Computed values

[MACE-MPA-0 (machine-learned potential)] monoclinic NiWSi2 (Cm): formation energy = -0.21 eV per atom
[r2SCAN+SOC] hexagonal Au3Pt2Sr (P6/mmm): formation energy = -0.47 eV per atom
[DFT-LDA] trigonal SnCdSeO6 (P312): formation energy = -1.32 eV per atom
[DFT (PBEsol)] rhombohedral AlCuPdBa (R3m): formation energy = -0.38 eV per atom
[rSCAN] hexagonal AlYGe (P-62m): formation energy = -0.64 eV per atom
[HSE06 hybrid DFT] tetragonal RuWMo4 (P4/mmm) (remark: doubtful: it includes the strain energy of another functional's geometry): formation energy = 0.12 eV per atom
[r2SCAN meta-GGA] hexagonal Gd2O2S: formation energy = -3.43 eV per atom [expt.: formation enthalpy = -1744 kJ/mol (powder, average of compiled experimental values)]
[PET-OMat-S (machine-learned potential)] HfMn2Pt9 (P-3m1): formation energy = -0.61 eV per atom